formula, space group, system, method, result, experiment
Pb2SnNbO6, P4/mmm, at 15 GPa, LDA, V/N 12.2 Å³/atom, -
monoclinic ordered InP0.375As0.625, Pm, "Pm configuration, 54% heteroatomic pairs", MACE-MPA-0 (machine-learned potential), "E_rel (reference: Pm ordering, 46% unlike pairs) -2.538 meV atom⁻¹", -
tetragonal Sr4As2O, I4/mmm, -, PBEsol, E_f -1.65 eV/atom, -
InGaN2, R-3m, -, MACE-MPA-0 (machine-learned potential), V/N 11.3 Å³/atom, -
rhombohedral Ga3Al2Sb3As2, R3m, -, MACE-MPA-0 (machine-learned potential), elastic tensor component C44 23.27 GPa; Voigt-Reuss-Hill Poisson ratio ν_VRH 0.290; calculated Vickers hardness (empirical relation) 3.976 GPa; aggregate compressional wave velocity VP 4.330 km s⁻¹; S-wave velocity of the polycrystalline material 2.356 km s⁻¹; ΘD (elastic) 260.1 K, -
Cs4MnSn2O7, P-1, -, r2SCAN, highest spin moment of any atom 4.470 Bohr magnetons, -
CdZnSSe, P-6m2, -, HSE03, calculated band-gap energy 1.96 eV, "Cd0.5Zn0.5S0.5Se0.5 (wurtzite, P63mc): band gap 2.43 eV (film, 300 K, optical transmission)"
rhombohedral magnesium germanium nitride (MgGeN2), R3m, -, LDA, E_f -0.63 eV/atom, -